Simulation summary

formula	symmetry	functional	result	lab value
Mn2LiO4	P-4m2, tetragonal	r²SCAN+U	formation energy -2.06 eV per atom	Mn2LiO4 (Fd-3m): formation enthalpy -1381 kJ/mol (298 K)
VBiO4	Pbcn, orthorhombic	DFT-r2SCAN	volume 13.3 Å³ per atom	volume 13.51 Å³/atom (diffraction)
CrTaTi	Cmcm, orthorhombic	DFT-r2SCAN	largest atomic moment 1.94 μB; magnetisation 0.00 T; size of the spin polarisation at Fermi level 0.00 %; lead of parallel spins over the best other order -81 meV per magnetic atom	-
SrCu3O4	Pm-3n	r²SCAN+U	bulk modulus 153 GPa	-
Ga3MnTi4(101) surface	P4/mmm, tetragonal	DFT-r2SCAN	surface energy 1.84 J/m²	-
CaCu3Os4O12	Im-3	r²SCAN+U	bulk modulus 237 GPa	-
BeZnCu3O5	P42mc, tetragonal	DFT-HSE06	largest atomic moment 0.71 μB; magnetisation 0.11 T; lead of parallel spins over the best other order -5 meV per magnetic atom	-
AlNi4MnMg2	I4/mmm, tetragonal	DFT-r2SCAN	formation energy -0.28 eV per atom	-